crystal & symmetry & functional & remark & result & experimental value \\
\hline
Gd8RhTa7O30(O2) & C2 & r2SCAN & the magnetic order is undecided & largest atomic moment 6.87 μB; magnetisation 0.00 T; lead of parallel spins over the best other order -1 meV per magnetic atom & - \\
MnC2H3PO6·2H2O & P21/c, monoclinic & r2SCAN+U+rVV10 & the magnetic order is undecided & largest atomic moment 4.18 μB; magnetisation 0.00 T; lead of parallel spins over the best other order 0.0 meV per magnetic atom & - \\
scandium cobalt silicide (Sc3CoSi2) & Pnma, orthorhombic & r2SCAN & the magnetic order is undecided & largest atomic moment 0.81 μB; magnetisation 0.02 T; size of the spin polarisation at Fermi level 16 %; lead of parallel spins over the best other order 0.0 meV per magnetic atom & - \\
UPt3 intermetallic & P63/mmc, hexagonal & r2SCAN & - & largest atomic moment 1.74 μB; magnetisation 0.31 T; size of the spin polarisation at Fermi level 78 %; lead of parallel spins over the best other order 14 meV per magnetic atom & ordered moment 0.02 μB (MgCd3 type, for U, approximate value, neutron diffraction) \\
Cs9Pd5C5 & R-3 & r2SCAN & the magnetic order is undecided & largest atomic moment 0.02 μB; magnetisation 0.02 T; size of the spin polarisation at Fermi level 100 % & - \\
CuAl2-type iron distannide & - & r2SCAN & - & largest atomic moment 2.50 μB; magnetisation 0.00 T; size of the spin polarisation at Fermi level 0.00 %; lead of parallel spins over the best other order -63 meV per magnetic atom & ordered moment 1.6 μB (tetragonal, for Fe, neutron diffraction) \\
magnesium zinc rhodium telluride (Mg12Zn3RhTe16) & I-43m, cubic & r2SCAN+rVV10 & - & largest atomic moment 1.62 μB; magnetisation 0.00 T; lead of parallel spins over the best other order -3 meV per magnetic atom & - \\
Fe3Pt intermetallic & P63/mmc, hexagonal & r2SCAN & - & largest atomic moment 3.11 μB; magnetisation 2.08 T; size of the spin polarisation at Fermi level 60 %; lead of parallel spins over the best other order 92 meV per magnetic atom & Fe3Pt (Cu3Au (L1_2) type, ordered, Pm-3m): saturation moment per atom 2.2 μB (extrapolated to 0 K, magnetization); Fe3Pt (Pm-3m): ordered moment 2.7 μB (for Fe) \\